{"formula": "In3Sn", "sg": "Pm-3m", "case": "neutral missing In atom, 32-atom cell, In-rich", "xc": "r²SCAN", "remark": "doubtful", "energy of formation [eV]": 0.1}
{"formula": "YSc7N8", "sg": "P4/mmm", "case": "C substituting for N (site 3 of 5), 6.25% C", "xc": "r2SCAN+D3(BJ)-ATM", "remark": "doubtful", "total spin moment per cell [μ_B]": 0.130, "highest spin moment of any atom [μ_B]": 0.056}
{"formula": "Co6MgP4", "sg": "P-6m2", "case": "Sb substitutional on P (9-fold site), 1 in 12", "xc": "r²SCAN", "a-axis lattice constant [Å]": 6.593, "unit cell dimension c [Å]": 3.362, "⟨d_NN⟩ (dopant site, 9-fold coordination) [Å]": 2.434, "change in cell volume per atom [%]": 3.593}
{"formula": "GaHPRb", "sg": "P3m1", "xc": "MS1", "effective mass of electrons [m_0]": 0.16}
{"formula": "Br6Rb2Re(110) surface", "sg": "Fm-3m", "case": "11.1 Å film", "xc": "HSE06", "remark": "not the ground state", "avg. NN distance r_NN [Å]": 2.758, "vertical distance between the film's topmost and bottommost nuclei [Å]": 11.01, "closest atom–atom distance [Å]": 2.491}
{"formula": "IO2PbSb", "sg": "Cmcm", "xc": "HISS", "computed lowest direct band-gap energy E_dir [eV]": 3.033, "experimental value": "IO2PbSb (alloy, I4/mmm): band gap 2.48 eV (UV/Vis diffuse reflectance)"}
{"formula": "Ge4Mo4TiZr3", "sg": "Pm", "xc": "mBEEF", "remark": "doubtful: it includes the strain energy of another functional's geometry", "ΔE_mix vs. Pnma ZrMoGe and Pnma TiMoGe [meV per atom]": 7.739}
{"formula": "K2Se3Sn", "sg": "P-1", "case": "neutral missing K atom (6-fold site), 36-atom cell", "xc": "r2SCAN+rVV10", "total spin moment per cell [μ_B]": 1, "highest spin moment of any atom [μ_B]": 0.296}
{"formula": "CeCoC2", "sg": "Cc", "case": "(010) surface, 13.0 Å film", "xc": "GGA-PBEsol", "WF [eV]": 3.1}
{"formula": "Ni2SnY2", "sg": "P2/m", "xc": "PET-OMat-S (machine-learned potential)", "remark": "doubtful: it relaxed to a cell whose proportions differ from the given one's by over 8%", "V/N [Å3/atom]": 20}
{"formula": "Al4Cu2Ni3Pt", "sg": "P3m1", "xc": "r²SCAN", "N(E) within ~0.2 eV of E_F [states/eV per atom]": 0.498}
{"formula": "Ag5Ni4", "sg": "I4/mmm", "xc": "HSE06", "computed band-gap energy [eV]": 0.0}
{"formula": "Al2BaGa3Zn2", "sg": "Cm", "xc": "PET-MAD-S 1.6 (machine-learned potential)", "enthalpy of formation [eV/atom]": -0.2}
{"formula": "MoNi3", "sg": "P63/mmc", "xc": "BEEF-vdW", "N(E) within ~0.2 eV of E_F [states/eV per atom]": 1.080}
{"formula": "Ca4In5Y(110) surface", "sg": "P4/mmm", "case": "5.4 Å film", "xc": "HSE06", "WF [eV]": 3.3}
{"formula": "AlGa2LaPt(100) surface", "sg": "Imm2", "case": "4.3 Å film", "xc": "HSE06", "computed band-gap energy [eV]": 0.0}
{"formula": "Al4PtRu(11-20) surface", "sg": "R-3m", "case": "8.3 Å film", "xc": "AM05", "remark": "doubtful: it includes the strain energy of another functional's geometry", "surface energy γ [J m⁻²]": 1.5}
{"formula": "GeO4V", "sg": "I-4", "case": "neutral vanadium self-interstitial, 30-atom cell", "xc": "GGA-PBEsol", "N(E) within ~0.4 eV of E_F [states/eV per atom]": 0.352, "spin polarization around the Fermi energy [%]": 96.13, "total spin moment per cell [μ_B]": 10, "highest spin moment of any atom [μ_B]": 2.170}
{"formula": "NiRu5(10-10) surface", "sg": "R32", "case": "6.6 Å film", "xc": "r²SCAN", "surface energy γ [J m⁻²]": 3.3}
{"formula": "Rb5RaK4Cu2Sb4", "sg": "Cm", "case": "far pair", "xc": "TM", "remark": "doubtful: it includes the strain energy of another functional's geometry", "E(pair) − E(isolated defects) [eV]": 0.370}
{"formula": "H2HfSe2", "sg": "P-1", "case": "neutral missing Se atom, 35-atom cell", "xc": "BEEF-vdW", "remark": "doubtful", "total spin moment per cell [μ_B]": 0.322, "highest spin moment of any atom [μ_B]": 0.038}
{"formula": "Ni3Sn4", "sg": "R-3m", "xc": "HSE06", "remark": "doubtful: it includes the strain energy of another functional's geometry", "enthalpy of formation [eV/atom]": -0.2, "experimental value": "Ni3Sn4 (C2/m): formation enthalpy -168 kJ/mol"}
{"formula": "Ti4Ru5Al", "sg": "P4/mmm", "case": "(101) surface, 11.9 Å film", "xc": "r2SCAN+SOC", "computed band-gap energy [eV]": 0.0}
{"formula": "AlIn2O6Sc", "sg": "C2/m", "case": "Lu substitutional on Sc, 1 in 4", "xc": "HSE06", "computed largest spacing between adjacent energy levels near the Fermi level [eV]": 3.132, "computed gap between the highest occupied and lowest unoccupied levels [eV]": 3.132}
{"formula": "C2GeSnTi4", "sg": "P-6m2", "case": "Zn substitutional on Sn, 1 in 4", "xc": "BEEF-vdW", "N(E) within ~0.4 eV of E_F [states/eV per atom]": 0.432}
{"formula": "VPd3", "sg": "Pm-3m", "case": "Mo substituting for V, 25% Mo", "xc": "r²SCAN", "remark": "doubtful: the average over energy may be far from the value at the Fermi level itself, and can even change the other way", "N(E) within ~0.4 eV of E_F [states/eV per atom]": 0.827, "spin polarization around the Fermi energy [%]": 69.51}
{"formula": "Cu2NiRu(11-20) surface", "sg": "R3m", "case": "6.4 Å film", "xc": "GGA-PBEsol", "N(E) within ~0.2 eV of E_F [states/eV per atom]": 1.053, "spin polarization around the Fermi energy [%]": -11.06, "highest spin moment of any atom [μ_B]": 0.394}
{"formula": "In3La3RhSn2(10-10) surface", "sg": "P-62m", "case": "19.9 Å film", "xc": "r²SCAN", "WF [eV]": 3.2}
{"formula": "O10Ta3V", "sg": "P1", "xc": "r²SCAN", "enthalpy of formation [eV/atom]": -2.9}
{"formula": "Au5CuSn6", "sg": "P-31m", "case": "(11-20) surface, 3.7 Å film", "xc": "GGA-PBEsol", "N(E) within ~0.2 eV of E_F [states/eV per atom]": 0.467}
{"formula": "CoNbSi", "sg": "P4/nmm", "xc": "optB88-vdW", "N(E) within ~0.4 eV of E_F [states/eV per atom]": 0.542}
{"formula": "Cd3Mg2S4Te", "sg": "I-4m2", "case": "Cu substitutional on Mg, 10% Cu", "xc": "r²SCAN", "a-axis lattice constant [Å]": 4.201, "unit cell dimension c [Å]": 29.15, "⟨d_NN⟩ (dopant site, 4-fold coordination) [Å]": 2.344, "change in cell volume per atom [%]": -0.923}